Computed values

antifluorite dipotassium telluride (r2SCAN+rVV10 optimized structure) was studied in evGW0, where its theoretical band gap equals 4.27 eV.

Within B3LYP, NaCl-type baria is found to have a theoretical band gap of 3.87 eV. As measured, it has a band gap of 3.8 eV.

monoclinic ClO$_8$Pb$_2$Se$_2$V (space group No. 4) was studied in HSEsol, where its theoretical band gap equals 2.52 eV. Experiment gives ClO8Pb2Se2V (monoclinic) a band gap of 2.41 eV.

Within HSE06 with spin-orbit coupling, CdI2-type zirconium(IV) selenide (r2SCAN+rVV10 optimized structure) is found to have a theoretical band gap of 0.81 eV. When it is measured, the band gap is 1.2 eV (1T).

chalcostibite copper antimony disulphide (r2SCAN+rVV10 optimized structure) was studied in DD-RSH-CAM with spin-orbit coupling, where its theoretical band gap equals 1.77 eV. Measurements on it find a band gap of 1.5 eV (approximate).

monoclinic Li$_2$MoO$_6$Te (space group No. 14) was studied in optB86b-vdW, where its theoretical band gap equals 2.91 eV.

Within PBE0, sillenite-type Bi$_{12}$O$_{20}$Ti (structure relaxed at the r²SCAN level) is found to have a theoretical band gap of 4.22 eV. As measured, it has a band gap of 3.1 eV (sillenite, single crystal).

Within PBE0, Sr2Si5N8 (space group Pmn21) (on the r2SCAN structure) is found to have a theoretical band gap of 5.18 eV. As measured, Sr2Si5N8 (Pmn21) has an optical gap of 4.4 eV (approximate, reflection spectrum).

tetragonal BaCuSF (barium copper sulfide fluoride) (space group No. 129) (structure relaxed at the r²SCAN level) was studied in DD-RSH-CAM with spin-orbit coupling, where its theoretical band gap equals 3.74 eV. In experiments on it, the optical gap is 3.2 eV (at about 300 K).

Within rVV10, trigonal thallium silver selenide TlAgSe$_2$ (space group No. 162) is found to have a theoretical band gap of 0.00 eV. Experiment gives TlAgSe2 (phase not stated) a band gap of 0.72 eV.

Within PBE0, orthorhombic cesium erbium zinc selenide CsErZnSe$_3$ (space group No. 63) (r2SCAN+rVV10 optimized structure) (remark: 4f levels left out) is found to have a theoretical band gap of 3.73 eV. In experiments on CsErZnSe3 (Cmcm), the optical gap is 2.56 eV (for the face normal to the 10.9 Å axis, at an unstated temperature, by optical absorption, on a single crystal).

Within revTPSS, rhombohedral KBO$_2$ (potassium metaborate) (space group No. 167) is found to have a theoretical band gap of 4.48 eV.

AgNbO3 (space group Pbcm) (on the r2SCAN structure) was studied in HSE06 hybrid DFT, where its theoretical band gap equals 3.16 eV. In experiments on AgNbO3 (Pbcm), the band gap is 2.8 eV (polycrystal, UV-vis absorption).

Within LC-ωPBE, chalcopyrite CuAlSe2 (space group I-42d) (on the r2SCAN structure) is found to have a theoretical band gap of 6.93 eV. Experiment gives it a band gap of 2.72 eV (298 K, direct).

double perovskite cesium sodium iron chloride (at the r2SCAN+U+rVV10 geometry) was studied in G0W0@r2SCAN+U with spin-orbit coupling, where its theoretical band gap equals 4.29 eV. When Cs2NaFeCl6 (Fm-3m) is measured, the band gap is 2.07 eV.

tetragonal WOCl$_4$ (tungsten tetrachloride oxide) (space group No. 79) was studied in DFT (PBEsol), where its theoretical band gap equals 1.89 eV.

Within HSE06 hybrid DFT, orthorhombic rubidium antimonide RbSb (space group No. 19) (r2SCAN+rVV10 optimized structure) is found to have a theoretical band gap of 1.13 eV. When it is measured, the band gap is 0.88 eV.

spinel zinc gallium oxide (structure relaxed at the r²SCAN level) was studied in GLLB-SC, where its theoretical band gap equals 4.76 eV.

HgCl (space group I4/mmm) (on the r2SCAN+rVV10 structure) was studied in DD-r2SCANH with spin-orbit coupling, where its theoretical band gap equals 3.96 eV. In experiments on it, the band gap is 3.5 eV.

Within vdW-DF-cx, iridarsenite (iridium diarsenide) is found to have a theoretical band gap of 0.85 eV. Experiment gives it an optical gap of 1.0 eV (arsenopyrite type, powder, 298 K, approximate value, diffuse reflectance).

Within HSE06 hybrid DFT, antifluorite dimagnesium plumbide is found to have a theoretical band gap of 0.22 eV.

K2S (space group Fm-3m) was studied in DFT-LDA, where its theoretical band gap equals 2.31 eV.

h-yttrium indate was studied in r2SCANh, where its theoretical band gap equals 3.44 eV. As measured, it has a band gap of 3.8 eV (powder, diffuse reflectance edge).

monoclinic Bi$_3$ClO$_4$ (space group No. 15) was studied in r2SCAN+D3, where its theoretical band gap equals 2.95 eV. When Bi3ClO4 (C2/c) is measured, the optical gap is 2.79 eV (at an unstated temperature, on a powder).

Within r2SCANh, Tl2O (space group R-3m) is found to have a theoretical band gap of 1.32 eV.

Within CAM-B3LYP, pyrochlore yttrium dititanate (structure relaxed at the r²SCAN level) is found to have a theoretical band gap of 7.57 eV.

trigonal strontium manganese arsenide SrMn$_2$As$_2$ (space group No. 164) was studied in DFT (PBEsol), where its theoretical band gap equals 0.00 eV.

wurtzite-stannite Cu$_2$MgS$_4$Si (structure relaxed at the r²SCAN level) was studied in r2SCAN's gap plus its shift to 300 K, by r2SCAN's harmonic phonons, and in part a learned potential's expansion of a structure that it relaxed and DFT didn't, where its theoretical band gap equals 1.98 eV. In experiments on Cu2MgS4Si (Pmn21), the band gap is 3.2 eV (orthorhombic).

Within G0W0@r2SCAN, Tl6SI4 (space group P4/mnc) (on the r2SCAN+rVV10 structure) is found to have a theoretical band gap of 2.61 eV. Experiment gives it a band gap of 2.04 eV (direct).

Within r2SCAN0, orthorhombic InKO$_6$Te$_2$ (space group No. 62) is found to have a theoretical band gap of 5.15 eV.

Within r2SCAN meta-GGA, 1T-platinum disulphide is found to have a theoretical band gap of 1.24 eV. Measurements on it find a band gap of 0.95 eV.

double perovskite barium magnesium tungstate was studied in revPBE+D3, where its theoretical band gap equals 2.95 eV.